Computed values

Crystal, Space group, Case, Functional, Calculated band gap [eV], experimental value
Sc5In4Ga, P4/mmm, -, HSE06, 0.00, -
Cs2CaCl2I2, I4/mmm, -, AM05, 4.51, -
Hf2NiC, Cmcm, "(001) surface, 10.1 Å film", r2SCAN, 0.00, -
WMoS3Se, Pm, -, rev-vdW-DF2, 0.90, -
ordered ZrPtGe0.5Si0.5, R3m, -, GLLB-SC, 1.64, -
Ga2AlN3, C222_1, -, HSE06, 3.81, "Ga2AlN3 (alloy, P63mc): band gap = 4.09 eV (film, photoluminescence peak)"
TiRu2Al (110) surface, P4/mmm, film thickness 4.3 Å, PBEsol, 0.00, -
BaCdS2, Pnma, -, HISS, 3.16, -
La3Zn2, I4/mmm, "(101) surface, 3.7 Å film", HISS, 0.00, -
FeCo2B4, Immm, -, HISS, 0.00, -
Sc4TiN4 (100) surface, I4/m, film thickness 13.9 Å, HISS, 0.00, -
BaPd2SnSb, P21/m, "(010) surface, 4.7 Å film", HISS, 0.00, -
CrPt5, P4/mmm, "(101) surface, 10.6 Å film", HSE06, 0.00, -
Si2Te, Cmcm, "free-standing 2D crystal, 1 ML", rVV10, 0.00, -
TlO4Br (001) surface, Pnma, film thickness 3.8 Å, HSE06, 5.23, -
Ba2AgCu, R3m, "(11-20) surface, 9.2 Å film", SG4, 0.00, -
ZnPo, F-43m, "(110) surface, 11.1 Å film", HSE06, 1.35, -
Y2AgSe, Cmcm, "(110) surface, 11.7 Å film", HSEsol, 0.00, -
Mn2AuC (11-20) surface, R-3m, film thickness 8.6 Å, PBEsol+DMFT, 0.00, -
Sc4AsTe3 (100) surface, I4/mmm, film thickness 11.4 Å, HSE06, 0.00, -
RbScTe2 (11-20) surface, R-3m, film thickness 8.5 Å, HSE06, 2.16, -
Ta3MnRu2 (110) surface, P4/mmm, film thickness 8.6 Å, HSE06, 0.00, -
FrAlPo2 (100) surface, C2/c, film thickness 11.2 Å, HSE06, 1.93, -
MgNiSi, Pnma, "(010) surface, 5.9 Å film", TM, 0.00, -
VSnPtSe6, Cm, "free-standing 2D crystal, 1 ML", r2SCAN+D3(BJ), 0.44, -
Cs4CrSeS3, Cm, -, HSE06, 2.23, -
Cd2Zn4S2Te3Se, Cm, -, HSE06, 1.60, -
CsCl-type DyCd, -, -, HSE06, 0.00, -
Ba2YS3, P-3m1, "(10-10) surface, 14.4 Å film", HSE06, 0.00, -
LaIrGe (001) surface, P2_13, film thickness 9.7 Å, HSE06, 0.00, "bulk LaIrGe (tI12 (LaPtSi), I41md): band gap = 0 eV (a metal, no gap)"
Ti2GaN, -, "film with its surfaces parallel to the (11-20) planes, ~9 Å thick, indexed on the ordered crystal's axes, outermost Ti replaced by Fe", HSEsol, 0.00, -
RbSrCl2Br (101) surface, P4/mbm, film thickness 9.4 Å, HSE06, 5.41, -